First-principles data

NaCdSb (space group #62), biaxially strained by +2.4% in the (100) plane / PBEsol / ΔE vs. the undeformed cell 7.159 meV atom⁻¹ / mean in-plane stress σ∥ (positive = tensile) 1.737 GPa
PbO, sheet, +1.2% uniaxial strain in its plane, at right angles to a shortest lattice vector / HSE03 / calculated minimum vertical band gap 3.518 eV
GeBi3SbS7 (space group #156) / LDA / electron band mass 0.21 mₑ
spinel cobalt(II,III) oxide, biaxially strained by +1.6% in the (111) plane / PET-OMat-S (machine-learned potential) / volume per atom 9.8 A^3/atom; vs expt.: unstrained Co3O4 (Fd-3m): volume 9.37 Å³/atom (diffraction)